Simulation summary

ZnPtO3 [No. 63] (at a pressure of 4 GPa) was studied in PBE, where its calculated band-gap energy equals 1.15 eV. CuAl5 [No. 164] was studied in LDA, where its average DOS within approximately ±0.4 eV of the Fermi level equals 0.366 states/eV per atom. Within PET-MAD-S 1.6 (machine-learned potential), LaRhSi3 [I4mm] is found to have an atomic volume of 17.8 Å3/atom. Sr2Zn2MnF12 [P-1] was studied in PBE+U, where its magnetic moment equals 0.18 μB per atom. When TaN (P-6m2) is measured, the bulk modulus is 351 GPa (powder, in situ high-pressure X-ray diffraction). Within PBEsol, delta-TaN [No. 225] is found to have a bulk modulus of 360 GPa. Ta3VSe10 [No. 8] was studied in PBEsol, where its min. Se–1NN distance equals 2.314 Å and its maximum distance from Se to its first-shell neighbors equals 2.572 Å. Cu2GeP2Cl2 [No. 42] was studied in TPSS, where its average DOS within approximately ±0.2 eV of the Fermi level equals 0.366 states/eV per atom. Bi4Se3Te3 [No. 10] was studied in PBE+D3(BJ), where its ⟨dNN⟩ (Bi site, 6-fold coordination) equals 3.062 Å. Cd4SSeTe2 [No. 156] was studied in HSE06, where its calculated band-gap energy equals 0.73 eV. Within PBEsol, Sc2In3GaN6 [No. 8] (ε_biax = +2.4% in the (001) plane) is found to have a maximum distance from N to its first-shell neighbors of 2.457 Å and a (001) out-of-plane strain of -1.860 %. HfZr [No. 187] (ε_biax = -3% in the (0001) plane) was studied in PBEsol, where its average DOS within approximately ±0.2 eV of the Fermi level equals 0.949 states/eV per atom and its average in-plane stress (σxx + σyy)/2 (tensile > 0) equals -5.736 GPa. HfZr3O8 [No. 121] was studied in PBEsol, where its lowest zone-center optical phonon frequency (negative if imaginary) equals 85.30 1/cm, its average electronic part of the relative permittivity equals 5.481, its zero-frequency electronic refractive index (directional average) equals 2.341 and its Δn (ne − no) equals -0.121. Within PBEsol, a two-dimensional crystal of TaWTe4 (-1.5% in-plane biaxial strain) is found to have an electron work function of 4.85 eV. Within PET-OMAD-S (machine-learned potential), Cs2HfI6 [Fm-3m] (+2% biaxial strain in the (110) plane) is found to have a lowest zone-center optical phonon frequency (negative if imaginary) of 10.70 1/cm. Within vdW-DF-C09, ScTaO4 [Pc] (at 3 GPa) is found to have an electron band mass of 1.44 m₀. C40 MoSi2 was studied in PBE, where its elastic stiffness constant C44 equals 141.9 GPa.